Simulation summary

| Crystal | Symmetry | System | observed | Theory | Remark | Result |
|---|---|---|---|---|---|---|
| MgZn2Se3 | Cc | - | - | HSE06 hybrid DFT | - | calculated bandgap 2.7 eV |
| HgCdSeS | R3m | - | - | G0W0 with spin-orbit coupling | - | calculated bandgap 0.5 eV |
| HfSe2 | Fd-3m | - | HfSe2 (1T, P-3m1): smallest direct gap 2.02 eV (reflectivity) | r2SCAN meta-GGA | - | calculated minimum direct energy gap 0.51 eV |
| orthorhombic ZrFeP (013) | Pnma, orthorhombic | spin polarisation off | - | DFT (PBEsol) | - | surface energy per unit area 2.4 J m-2 |
| orthorhombic Fe$_{5}$Ga$_{3}$Ge$_{2}$ (010) | Cmcm, orthorhombic | - | - | r2SCAN meta-GGA | - | vacuum work function 4.7 eV |
| chalcopyrite MgSnP$_{2}$ (110) | - | - | - | the study of adsorption in HSE06 (starting from r2SCAN+rVV10's structures) | - | HSE06-calculated hydrogen adsorption energy ΔE_H -0.41 eV |
| monoclinic Na$_{3}$Ni$_{2}$SbO$_{6}$ | C2/m, monoclinic | - | - | r2SCAN+U | - | energy cost of the most favourable interchange of two atoms of different species 1.58 eV |
| triclinic CaSi$_{2}$O$_{5}$ | - | Cl interstitial | - | the study of a defect (r2SCAN, against HSE06's band edges) | - | E$_{f}$(defect) at E$_{F}$ = (E$_{V}$ + E$_{C}$)/2 for the most favorable chemical potentials 4.82 eV; midgap interstitial formation energy E$_{form}$ relative to the elemental phase 3.62 eV |
| triclinic PbZr$_{15}$O$_{32}$ | P1, triclinic | - | - | r2SCAN meta-GGA | - | shear modulus of elasticity 86 GPa; E 223 GPa |
| ZrGeO4 | I41/a | - | - | r2SCAN meta-GGA | - | ΔH$_{f}$ -2.8 eV atom⁻¹ |
| rhombohedral CuGeAsS | R3m, rhombohedral | - | - | r2SCAN meta-GGA | - | B$_{0}$ 76 GPa |
| Ba16O15S | Im-3m | - | - | r2SCAN0 | - | density ρ 5.89 g cm⁻³; E$_{compound}$ − E$_{competing}$ phases 38 meV atom⁻¹ |
| tetragonal AgCd$_{2}$AlTe$_{4}$ (101) | I-42m, tetragonal | - | - | r2SCAN meta-GGA | - | surface energy per unit area 0.3 J m-2 |
| monoclinic HgCd$_{2}$S$_{3}$ | Cc, monoclinic | - | - | HSE06 hybrid DFT | - | calculated bandgap 1.5 eV |
| LiAuI4 | P21/c | - | - | HSE06 hybrid DFT | - | calculated minimum direct energy gap 1.33 eV |
| trigonal K$_{2}$Hg$_{6}$Sn | P-3m1, trigonal | - | - | r2SCAN+rVV10 | - | calculated bandgap 0.0 eV |
| ilmenite NaBiO3 | R-3 | (0001) surface | - | band alignment in G0W0 (on r2SCAN's bands) | - | IP (G0W0) 7.08 eV; electron affinity χ at the G_0W_0 level 4.02 eV; E$_{CBM}$ − E(H⁺/H₂) at pH 7 (G0W0, vacuum energy scale) 0.00 eV; depth of the G₀W₀ valence band maximum below the water oxidation level at pH 7 1.83 eV; min(HER margin, OER margin) at pH = 7 (G0W0, lowest-energy facet) 0.00 eV |
| Ti12Sn3O28(CO4) | C2 | (001) surface | - | r2SCAN meta-GGA | perhaps lowered by a distortion | surface energy per unit area 0.9 J m-2 |
| trigonal Co$_{2}$AlSi$_{2}$ | P-3m1, trigonal | - | - | r2SCAN meta-GGA | - | density ρ 5.56 g cm⁻³; E$_{compound}$ − E$_{competing}$ phases 31 meV atom⁻¹; cohesive energy E$_{c}$ 4.92 eV atom⁻¹; D(E$_{F}$) 0.28 per eV per atom |
| monoclinic Ga$_{2}$Ti$_{7}$O$_{6}$ (20-1) | C2/m, monoclinic | - | - | RPBE | - | adsorption energy of atomic hydrogen at the GGA-RPBE level -0.64 eV |
| CaCO3 | P-1 | - | - | HSE06 hybrid DFT | - | magnetization M 0.0 Bohr magnetons per atom |
| CuGe12Si16P3 | P1 | - | - | r2SCAN meta-GGA | - | density ρ 3.71 g cm⁻³; E$_{compound}$ − E$_{competing}$ phases 70 meV atom⁻¹; cohesive energy E$_{c}$ 4.21 eV atom⁻¹ |
| Heusler Co2MnGa | Fm-3m | (001) surface | - | r2SCAN meta-GGA | - | r2SCAN molecular adsorption energy of H$_{2}$O -0.54 eV |
| cubic MnSc$_{2}$O$_{4}$ (311) | Fd-3m, cubic | - | - | r2SCAN+U | - | surface energy per unit area 1.5 J m-2 |
| α-quartz GeO2 | P3121 | - | volume 13.53 Å³/atom (diffraction) | HSE06 hybrid DFT | - | volume per atom 14 A^3/atom |
| ScHf5 | P-62m | (10-10) surface | - | r2SCAN meta-GGA | - | r2SCAN molecular adsorption energy of H$_{2}$ -0.30 eV |
| tetragonal Ca$_{7}$Ge$_{3}$N$_{2}$ | I4/mmm, tetragonal | neutral N vacancy | - | r2SCAN meta-GGA | - | total magnetic moment difference (cell with one vacancy minus perfect cell) 0.44 μ_B |
| cubic Fe$_{7}$Co$_{24}$Sb | Pm-3m, cubic | - | - | r2SCAN meta-GGA | - | shear modulus of elasticity 67 GPa; E 180 GPa |
| orthorhombic HfV$_{2}$O$_{6}$ | Pbcn, orthorhombic | - | - | r2SCAN+U | the magnetic order is undecided | max. atomic moment 0.80 μ_B; magnetization 0.26 T; energy gain of the FM state over the most stable alternative spin configuration 1 meV per magnetic atom |
| rhombohedral potassium niobate | - | - | KNbO3 (Amm2): electronic permittivity 4.69 | r2SCAN meta-GGA | - | ion-clamped dielectric constant (r²SCAN) 4.88 |
| rhombohedral Li$_{2}$Pt$_{3}$Si | R-3m, rhombohedral | - | - | r2SCAN meta-GGA | - | density ρ 11.23 g cm⁻³; E$_{compound}$ − E$_{competing}$ phases 26 meV atom⁻¹; cohesive energy E$_{c}$ 4.88 eV atom⁻¹; D(E$_{F}$) 0.27 per eV per atom |
| tetragonal Sc$_{3}$Rh$_{5}$B$_{2}$ | P4/mbm, tetragonal | - | - | r2SCAN+rVV10 | - | density ρ 8.15 g cm⁻³; E$_{compound}$ − E$_{competing}$ phases -57 meV atom⁻¹; cohesive energy E$_{c}$ 6.38 eV atom⁻¹; D(E$_{F}$) 0.35 per eV per atom |